First-principles data

* SrCaO4 [P2/c]: LDA (remark: doubtful: it includes the strain energy of another functional's geometry) ΔEf -2.30 eV atom⁻¹
* NiSiO3 [R-3], -0.75% strain applied along the [0001] axis: PBEsol net spin moment 0.40 μB per atom
* ScZrIr2 [Fm-3m]: AM05 ΔEf -0.85 eV atom⁻¹
* Al6P5As [P3m1], at 0.5 GPa: PBEsol volume 20.8 A^3/atom
* NiRhF6 [R-3], under biaxial strain of -1.2% in the (0001) plane: PET-OMat-S (machine-learned potential) softest optical mode frequency at q = 0 (negative if unstable) 133.4 cm^-1
* CaAuZn2Sn [I4mm]: r²SCAN+SOC density of states within about 0.2 eV of the Fermi energy 0.397 states/eV per atom
* Cd3ZnS3Te [P3m1], +3% biaxial strain in the (0001) plane, other dimensions held: PBEsol strain energy per atom 16.02 meV atom⁻¹, avg. in-plane stress (+ = tension) 3.156 GPa
* RbLiMg3O4 [Cm]: PBEsol ΔEf -2.27 eV atom⁻¹
* Ga2AlN2P [Imm2], +1.5% biaxial strain in (100), no Poisson relaxation: r2SCAN strain energy per atom 6.942 meV atom⁻¹, avg. in-plane stress (+ = tension) 5.360 GPa
* Ti3Nb2Cu [P4/mmm]: r2SCAN out-of-plane (c-axis) ρλ product 20.56 10⁻¹⁶ Ω m²
* 2H-WSe2, under biaxial strain of +1.5% in the (0001) plane: rVV10 (remark: without LO-TO splitting) maximum zone-center phonon frequency (no LO-TO splitting) 284 cm^-1 [observed: unstrained WSe2 (P63/mmc): highest zone-centre phonon 310 cm⁻¹ (resonant Raman scattering)]
* ZrSn2C3 [Imm2]: LDA volume 15.6 A^3/atom
* AgNi5 [Pmmm], fixed AgCu5 cell: HSE06 net spin moment 0.76 μB per atom
* MgGa2GeN4 [I-42m]: BEEF-vdW (remark: without LO-TO splitting) maximum zone-center phonon frequency (no LO-TO splitting) 676 cm^-1
* BTe [R-3m]: r²SCAN+D3(BJ) (remark: without LO-TO splitting) maximum zone-center phonon frequency (no LO-TO splitting) 1000 cm^-1
* TiRhCuSi2 [I-4m2]: r2SCAN resistivity ρ at 300 K 42.4 μΩ·cm